trigonal LiCaPO4 in P31c by PBE0 → theoretical least direct gap 7.81 eV, density 2.86 g/cm³
MgCd2Sb2 in P42/nmc by HSE06 → theoretical least direct gap 0.76 eV
orthorhombic SiPS in Pbam by HSE06 → theoretical least direct gap 2.07 eV
rhombohedral HfNH in R-3m by HSE06 → theoretical least direct gap 3.02 eV
MgAl2Te4 in I-4 by r²SCAN+rVV10 → theoretical least direct gap 2.59 eV
triclinic GaAl(H2S)BrCl5·H2O in P1 by HSE06 → theoretical least direct gap 5.35 eV
tetragonal Bi2MgO4 in P42/mbc by HSE06 → theoretical least direct gap 3.38 eV
wurtzite AlAs by HSEsol → theoretical least direct gap 2.50 eV, density 3.75 g/cm³ [experimental value: AlAs (F-43m): smallest direct gap = 3.13 eV, density = 3.729 g/cm³ (300 K)]
rhombohedral Rb3Mo2N5 in R-3c by HSE06 → theoretical least direct gap 2.18 eV, density 3.94 g/cm³
hexagonal Zn2Mo3O8 in P63mc by HSE06 → theoretical least direct gap 2.93 eV [experimental value: smallest direct gap = 1.9 eV (single crystal, photoelectrochemical photocurrent spectrum)]
monoclinic Cu13Mg6Co3RhSb3O26 in C2 by r²SCAN+U → theoretical least direct gap 1.22 eV, theoretical band gap with spin-orbit coupling 1.22 eV
trigonal YMnAsO6 in P312 by HSE06 → theoretical least direct gap 4.47 eV
orthorhombic MgGa2SiAs4 in I212121 by r²SCAN+rVV10 → theoretical least direct gap 1.26 eV
tetragonal Li2Zn2InGaP4 in P-4m2 by HSE06 → theoretical least direct gap 1.47 eV, density 4.05 g/cm³, energy above competing phases 16 meV/atom
ZnIn2SnP4 in P-42m by HSE06 → theoretical least direct gap 1.32 eV
tetragonal RbBaYWO6 in P42/mmc by HSE06 → theoretical least direct gap 3.89 eV
tetragonal Be2SnSiP4 in I-4 by HSE06 → theoretical least direct gap 1.89 eV, theoretical band gap with spin-orbit coupling 1.60 eV, density 3.31 g/cm³, energy above competing phases 23 meV/atom
tetragonal Cu2CdSiTe4 in I-4 by HSE06 → theoretical least direct gap 1.27 eV
trigonal Ag2InAlO4 in P-3m1 by HSE06 → theoretical least direct gap 3.06 eV, theoretical band gap with spin-orbit coupling 2.07 eV, density 6.80 g/cm³, energy above competing phases 97 meV/atom
SbTeI in Pnma by HSE06 → theoretical least direct gap 1.59 eV
rhombohedral LiScTi2O6 in R3 by HSE06 → theoretical least direct gap 5.03 eV
trigonal SrMg2N2 in P-3m1 by HSE06 → theoretical least direct gap 2.91 eV
monoclinic ordered Hf0.5Ti0.5O2 in P2/c by HSE06 → theoretical least direct gap 5.09 eV, theoretical band gap with spin-orbit coupling 4.81 eV [experimental value: Hf0.5Ti0.5O2 (orthorhombic, Pbcn): optical gap = 3.42 eV (film, as deposited, indirect allowed transition, XPS Hf:Ti 0.48:0.52, optical absorption)]
LaAcAl2O6 in P4/mmm by HSE06 → theoretical least direct gap 5.26 eV, theoretical band gap with spin-orbit coupling 5.14 eV, density 7.72 g/cm³, energy above competing phases 6 meV/atom